Computed values

When the (010) surface of sodium lithium titanium oxide NaLiTi2O4 (space group C2/m) (film 7.3 angstroms in thickness) is calculated with DFT-PBEsol, the surface energy is 1.4 J/m². When Janus SnSSe (space group P3m1) is calculated with PBE+D3(BJ), the calculated band gap is 0.8 eV. As measured, SnSSe (alloy, P-3m1) has a band gap of 1.59 eV (nanostructure, diffuse reflectance). When the (101) surface of Mn2B (dimanganese boride) (space group I4/mcm) (film 6.4 angstroms in thickness) is calculated with BLYP (remark: doubtful), the density of states within about 0.2 eV of the Fermi level is 1.323 states/eV per atom. When the (100) surface of Ge4Si (space group C2/m) (5.7 Å film, hydrogen-capped) is calculated with DFT-PBEsol, the surface energy relative to the bulk and H2 molecules is 0.411 J/m². We ran r2SCAN+D3(BJ) on a freestanding sheet of W2SSe3 (space group Pmn21) (thickness of 3 layers) (remark: doubtful) and found that its ionization potential is 5.5 eV. When the vanadium tin oxide VSn3O8 (space group Immm) is calculated with DFT-PBEsol, the largest spin moment on one atom is 0.958 μB. We ran DFT (LDA) on the (001) W3Ge2Si4 surface (space group C2/m) (film 13.7 angstroms in thickness) and found that its work function is 4.6 eV. We ran DFT-PBEsol on the (100) surface of yttrium manganese silicide YMnSi (space group P4/nmm) (film 5.8 angstroms in thickness) and found that its surface energy is 1.8 J/m².